[MS2] K2Zn(CN)4 (space group Fd-3m): elastic stiffness constant C33 = 26.0 GPa, elastic stiffness constant C44 = 3.8 GPa, elastic stiffness constant C66 = 3.8 GPa
[SCAN] chalcopyrite copper gallium diselenide: elastic stiffness constant C33 = 96.1 GPa, elastic stiffness constant C44 = 43.9 GPa, elastic stiffness constant C66 = 45.8 GPa
[HSE06+D3] fluorite-type strontium chloride (space group Fm-3m): elastic stiffness constant C33 = 76.8 GPa, elastic stiffness constant C44 = 10.6 GPa, elastic stiffness constant C66 = 10.6 GPa [experiment: C44 9.45 GPa (fluorite, single crystal, 300 K, ultrasonic)]
[DFT-LDA] rock-salt SmS (space group Fm-3m), 4f electrons in the valence: elastic stiffness constant C33 = 201 GPa, elastic stiffness constant C44 = 32.6 GPa, elastic stiffness constant C66 = 32.6 GPa [experiment: C44 26.9 GPa (cubic)]
[r2SCANh] rhombohedral antimony: elastic stiffness constant C33 = 31.0 GPa, elastic stiffness constant C44 = 31.1 GPa, elastic stiffness constant C66 = 36.1 GPa [experiment: C33 44.5 GPa (single crystal, 298 K), C44 39.5 GPa (295 K, quoted from Pace et al.), C66 34.2 GPa (single crystal, ultrasonic pulse echo)]
[BEEF-vdW] bütschliite K2CaC2O6: elastic stiffness constant C33 = 46.8 GPa, elastic stiffness constant C44 = 12.7 GPa, elastic stiffness constant C66 = 38.2 GPa
[rVV10] Mo2N (space group I41/amd): elastic stiffness constant C33 = 363 GPa, elastic stiffness constant C44 = 41.2 GPa, elastic stiffness constant C66 = 143 GPa
[optB88-vdW] stibnite Sb2S3 (space group Pnma): elastic stiffness constant C33 = 49.2 GPa, elastic stiffness constant C44 = 28.7 GPa, elastic stiffness constant C66 = 6.3 GPa